compound; space group; system; theory; calculated band gap [eV]; observed
TiW2Al9; Fmmm; -; PBEsol; 0.0; -
Sn2PtS6 (tin platinum sulfide); C2/m; atomically thin sheet, 1-layer-thick film; HSE06+D3; 2.5; -
HfZrVS6 (hafnium zirconium vanadium sulfide); R3; atomically thin sheet, 2-layer-thick film; rVV10; 0.0; -
CrWB8 (chromium tungsten boride); Pmmm; -; LDA; 0.0; -
Sr-Mg-Ga compound SrMg4Ga2; Cmmm; -; HSE06; 0.0; -
Ga8Te5Se3; Pm; -; evGW@r²SCAN; 1.5; -
SnGe4S4Te; R3m; (11-20) surface plane, film thickness 7.8 Å; r2SCAN; 1.0; -
B1 CaSe; -; -; HSEsol; 2.9; band gap 3.85 eV (NaCl type, single crystal, 2 K, indirect, X conduction band to Gamma valence band)
Mg3Hf2TiN6 (magnesium hafnium titanium nitride); -; (100) surface slab, ca. 13 Å thick, in the ordered crystal's own setting, outermost Mg sites occupied by Zn; HISS; 2.3; -
ScCuOS; P4/nmm; -; HISS; 3.2; -
Ti-Ta-Rh compound Ti2TaRh3; P4/mmm; (110) surface plane, film thickness 8.2 Å; HSE06; 0.0; -
KBiS2 (potassium bismuth sulfide); P-3m1; -; HSE06; 1.9; KBiS2 (R-3m): band gap 1.55 eV (powder, diffuse reflectance)
PtSi (platinum silicide); I4/mcm; (110) surface plane, film thickness 11.6 Å; PBEsol; 0.0; bulk PtSi (phase not stated): band gap 0 eV (metallic, no gap)
NaLi2BiO4 (sodium lithium bismuth oxide); Fmmm; -; DD-r²SCANH; 2.9; -
V4SbSe8; F-43m; (001) surface plane, film thickness 10.2 Å; HSE06; 0.0; -
Ba-Ag compound Ba2Ag; Pnma; -; r2SCAN; 0.0; -
AlCl3 (aluminum chloride); R-3; atomically thin sheet, 2-layer-thick film; rev-vdW-DF2; 5.6; -
pyrite NaO2; -; (001) surface plane, film thickness 10.9 Å; MGGAC; 1.1; -
zinc-blende BP; F-43m; -; HSE06; 2.0; band gap 2.0 eV (300 K)
Rh-Sn compound Rh3Sn4; C2/m; (100) surface plane, film thickness 12.5 Å; SCAN+rVV10; 0.0; -
Cs2PbSn2Te4 (cesium lead tin telluride); C2/m; (010) surface plane, film thickness 8.8 Å; PBEsol; 0.9; -
Cu2Sb2S5; C2/m; atomically thin sheet, 1-layer-thick film; HSE06+D3(BJ); 0.0; -
Ti-Ni-Al compound Ti2NiAl3; P63/mmc; (10-10) surface plane, film thickness 8.8 Å; HSE06; 0.0; -
TaNbW2; P4/mmm; (110) surface, 11.3 Å film; HSE06; 0.0; -
SnSi3 (tin silicide); Cm; -; HISS+SOC; 0.8; -
Tb-Ni-Sn compound Tb2Ni2Sn; P4/mbm; (100) surface plane, film thickness 3.6 Å; v2-sregTM; 0.0; -
TiCoAs; Pnma; (010) surface, 3.7 Å film; r2SCAN; 0.0; -
Ba5O4 (barium oxide); I4/m; (100) surface plane, film thickness 8.7 Å; AM05; 0.0; -
K2MnCl4Br2; I4/mmm; -; HSE06; 1.3; -
SrOs2O6 (strontium osmium oxide); P-31m; -; r²SCAN+D3(BJ); 0.0; -
Li4NpO5 (lithium neptunium oxide); I4/m; -; HSE06; 3.9; -
Ge4SSe3; P21/m; atomically thin sheet, 2-layer-thick film; HSE06; 1.7; GeS0.25Se0.75 (alloy, Pnma): band gap 1.27 eV (nanostructure, diffuse reflectance)